{"formula": "LiAlSiS4", "sg": "I-4", "xc": "PBEsol, for one domain at 0 K", "magnitude of the longitudinal piezoelectric coefficient d_33 along c [pC/N]": 0.0}
{"formula": "rhombohedral zinc indium sulfide", "xc": "HSE06", "calculated minimum direct band gap [eV]": 1.04, "experimental value": "band gap 2.86 eV (300 K, direct, allowed, optical)"}
{"formula": "Ba2Cu3P4 (barium copper phosphide)", "sg": "Ibam", "xc": "r2SCAN", "ΔE_f [eV/atom]": -0.7}
{"formula": "epsilon-titanium hydride", "sg": "I4/mmm", "xc": "r²SCAN, quasi-harmonic to first order", "mean linear thermal expansion coefficient at room temperature from r2SCAN [×10⁻⁶ K⁻¹]": 7.2, "r²SCAN mean coefficient of linear thermal expansion (CLTE) between 300 and 1000 K [×10⁻⁶ K⁻¹]": 12.7, "r2SCAN-calculated mean Grüneisen constant at room temperature": 1.31, "experimental value": "TiH2 (Fm-3m): linear thermal expansion coefficient 12.53 10⁻⁶/K (powder, 303 to 673 K, in-situ EXAFS)"}
{"formula": "V5OsSi2 (vanadium osmium silicide)", "sg": "P-4m2", "xc": "r2SCAN", "average volume per atom [Å³ per atom]": 13}
{"formula": "Cu4CdIn", "sg": "F-43m", "xc": "PBEsol with the coupling to phonons", "Sommerfeld coefficient [mJ/(mol K²)]": 8.28}
{"formula": "NaMgP (sodium magnesium phosphide)", "sg": "Pnma", "xc": "r2SCAN", "volumetric mass density [g/cm3]": 2.17, "E_coh [eV/atom]": 2.82}
{"formula": "Cs2AgPdI5 (cesium silver palladium iodide)", "sg": "P4/mmm", "xc": "r²SCAN+rVV10", "largest principal effective mass of holes [m₀]": 0.80, "VB1–VB2 splitting at the VBM [eV]": 0.54, "minimum interband spacing to the next-higher band over near-edge electron states [eV]": 4.05, "minimum energy spacing between the highest and second-highest valence bands near the band edge [eV]": 0.29, "m*_max (electrons and holes, all directions) [m₀]": 0.80, "max(m*_DOS,e, m*_DOS,h) [m₀]": 0.69}